tetragonal Hf1 Mo4 Ta5(101) surface in P4/mmm, 12.6 Å film; HISS; theoretical electronic band gap: 0.0 eV
tetragonal La1 Mg8(110) surface in I4/mmm, 20.3 Å film; r²SCAN; DOS within ~0.2 eV of EF: 0.518 states/eV per atom
trigonal Bi1 Sb5 Se9 in P31m; N12 (remark: doubtful: it includes the strain energy of another functional's geometry); enthalpy of mixing ΔH_mix from the P-3m1 end members Bi2Se3 and Sb2Se3: -0.797 meV/atom
tetragonal Ag4 Se4 Ti1 in I-42m, point defect In_Ti, 1 in 4; r²SCAN; cell length a: 6.209 Å; cell length c: 11.84 Å; mean dopant–neighbour distance over the 4 closest atoms: 2.621 Å; relative change in volume per atom: 1.816 %
hexagonal Mg2 Pd3 Sc3 in P6_3/mcm, point defect Vac_Sc^{×}, 32-atom cell, from the pure elements; r²SCAN; E_form: 2.8 eV
tetragonal Ag2 Al2 La1 in P4/nmm; AM05; DOS within ~0.4 eV of EF: 0.631 states/eV per atom
hexagonal As1 Pt1(10-10) surface in P6_3/mmc, 10.1 Å film; r²SCAN; average nearest-neighbor distance: 2.568 Å; geometric slab thickness excluding atomic radii: 8.605 Å; minimum atomic pair distance r_min: 2.549 Å
monoclinic BeP2 (beryllium diphosphide) in P2_1/c; r2SCAN+D3(BJ)-ATM; theoretical electronic band gap: 1.2 eV
orthorhombic ordered W0.25Mo0.75S0.5Se1.5 in Pmm2, substitutional vanadium on the molybdenum site (site 2 of 3), 1 in 6; SevenNet-0 (machine-learned potential) (remark: doubtful: it includes the strain energy of another functional's geometry); energy of substitution: 0.2 eV
monoclinic ordered CdS0.75Se0.25(010) surface in C2/m, 3.9 Å film; SevenNet-0 (machine-learned potential); surface energy per unit area: 0.3 J m-2
monoclinic Al4 Ni1 Pt7 in Pm; TM; DOS within ~0.4 eV of EF: 0.429 states/eV per atom
ramsdellite titania(100) surface in Pnma, 18.8 Å film; GGA-PBEsol; E_vac − E_VBM: 8.0 eV [measured: TiO2 (phase not stated): ionisation energy 7.3 eV]
orthorhombic Br1 Cd1 Cl3 Na2 in Amm2; HSE (remark: doubtful: it includes the strain energy of another functional's geometry); enthalpy of mixing ΔH_mix from the Cmmm end members Na2CdBr4 and Na2CdCl4: -3.201 meV/atom
RbAgO2 in C2/c, P substituting for O, 1 in 16; HSE; cell length a: 6.996 Å; cell length b: 9.443 Å; cell length c: 5.867 Å; mean dopant–neighbour distance over the 2 closest atoms: 2.281 Å; relative change in volume per atom: 3.256 %
cubic Hf1 Mo1 Ni1 Ti1 in F-43m, point defect Ni_Ti^{×}, 32-atom cell, from the pure elements; r²SCAN; E_form: 1.6 eV
triclinic Al2 Fe3 Si3 in P-1; HSE; theoretical width of the largest electronic gap close to EF: 0.994 eV; theoretical electronic gap between occupied and empty levels: 0.994 eV [measured: band gap 0.18 eV (polycrystal, Arrhenius plot of resistivity)]
GdTlSe2 in R-3m, (11-20) surface, 4.1 Å film; r²SCAN (remark: doubtful: it includes the strain energy of another functional's geometry); surface energy per unit area: 0.5 J m-2
orthorhombic As4 Pd2 Pt2 Zr3 in Fmm2; HSE; formation energy per atom: -1.0 eV/atom
rhombohedral Pt1 U1 in R-3m; GGA-PBEsol; total magnetic moment per atom: 0.0 μB per atom [measured: Pt1 U1 (phase not stated): saturation moment per atom 0.25 μB]
trigonal Al1 Au1 Lu1 in P31m, point defect Vac_Lu^{×}, 27-atom cell; r²SCAN; average outward displacement of the defect's nearest neighbors: -0.020 Å; maximum displacement of a host atom from its unrelaxed position: 0.095 Å
monoclinic Fe2 Si4 Zr3(010) surface in C2/m, 5.8 Å film; r²SCAN; DOS within ~0.2 eV of EF: 0.450 states/eV per atom; spin polarisation near the Fermi level: -2.58 %; largest local spin magnetic moment μ_spin: 2.764 μB
monoclinic C1 Hf4 N7 Zr4 in Cm, point defect O_i^{×}, 48-atom cell; r²SCAN; DOS within ~0.4 eV of EF: 0.269 states/eV per atom
monoclinic Sb1 Sc5 Se5(100) surface in C2/m, 11.5 Å film; DFT-LDA (remark: doubtful: it includes the strain energy of another functional's geometry); surface energy per unit area: 1.5 J m-2
tetragonal Mg1 Ni4 P2 in P4_2/mnm, point defect Cd_Mg, 1 in 4; r2SCAN+SOC; energy of substitution: 1.7 eV